Simulation summary

compound, symmetry, theory, superconducting critical temperature T_c (anisotropic Migdal–Eliashberg) [K], experimental value
CaBeGe, "P6̄m2, no. 187", anisotropic Eliashberg theory in PBEsol, 1.0, -
Li₂RhSi, "F4̄3m, no. 216", anisotropic Eliashberg theory in PBEsol, 0.6, -
La₂Mg₃Al, "P6₃/mmc, no. 194", anisotropic Eliashberg theory in PBEsol, 5.7, -
Sr₂Rh₅B₄, "Fmmm, no. 69", anisotropic Eliashberg theory in PBEsol, 6.5, -
BaPtSb, "P6₃/mmc, no. 194", anisotropic Eliashberg theory in PBEsol, 4.0, "BaPtSb (P-6m2): superconducting temperature 1.64 K (by heat capacity, on single crystals)"
SbSe₂, "P3̄m1, no. 164", anisotropic Eliashberg theory in PBEsol, 6.4, -
LiCuAl₂, "Fm3̄m, no. 225", anisotropic Eliashberg theory in PBEsol, 0.0, -
LiTc₂B₂, "P4/mbm, no. 127", anisotropic Eliashberg theory in PBEsol, 0.0, -
Hf3Nb3H, Pmm2, anisotropic Eliashberg theory in PBEsol, 10.8, -
LaAgSi₂, "Cmcm, no. 63", anisotropic Eliashberg theory in PBEsol, 0.0, -
Na₂Au₃Si, "R3̄m, no. 166", anisotropic Eliashberg theory in PBEsol, 0.9, -
SrRu2Sb2, I4/mmm, anisotropic Eliashberg theory in PBEsol, 0.0, -
Li₄CuBeGe₂, "P6̄m2, no. 187", anisotropic Eliashberg theory in PBEsol, 1.1, -
Hf₂TlS, "P6̄m2, no. 187", anisotropic Eliashberg theory in PBEsol, 0.2, -
PdTeSe, "P3m1, no. 156", anisotropic Eliashberg theory in PBEsol, 0.9, -
Li₄TiAl₂, "I4/mmm, no. 139", anisotropic Eliashberg theory in PBEsol, 0.2, -
Sc2Os, I4/mmm, anisotropic Eliashberg theory in PBEsol, 0.0, -
AuSbTe, "P3m1, no. 156", anisotropic Eliashberg theory in PBEsol, 2.0, -
titanium arsenide (TiAs), "Fm3̄m, no. 225", anisotropic Eliashberg theory in PBEsol, 6.7, -
LaCd2, P6/mmm, anisotropic Eliashberg theory in PBEsol, 2.8, -
Zr₃Cd₂, "I4/mmm, no. 139", anisotropic Eliashberg theory in PBEsol, 0.7, -
NaCl-type mercury polonide, -, anisotropic Eliashberg theory in PBEsol, 4.3, -
BiPtTe, "P2₁3, no. 198", anisotropic Eliashberg theory in PBEsol, 1.3, BiPtTe (pyrite type): superconducting temperature 1.15 K
Ti₃RhH₄, "P4/mmm, no. 123", anisotropic Eliashberg theory in PBEsol, 1.0, -
LiIrIn₂, "Fm3̄m, no. 225", anisotropic Eliashberg theory in PBEsol, 0.1, -
Nb2MoOs, Fm-3m, anisotropic Eliashberg theory in PBEsol, 0.0, -
Rh₃H₈, "Pm3̄m, no. 221", anisotropic Eliashberg theory in PBEsol, 10.8, -
YIr2BeSi, I4mm, anisotropic Eliashberg theory in PBEsol, 0.0, -
Sn2AsI2, P-3m1, anisotropic Eliashberg theory in PBEsol, 3.6, -
CaZrTcH₆, "F4̄3m, no. 216", anisotropic Eliashberg theory in PBEsol, 13.4, -
Pt₂Ge, "I4/mmm, no. 139", anisotropic Eliashberg theory in PBEsol, 0.2, -
Ba₂Al₂GeSi, "Imm2, no. 44", anisotropic Eliashberg theory in PBEsol, 6.1, -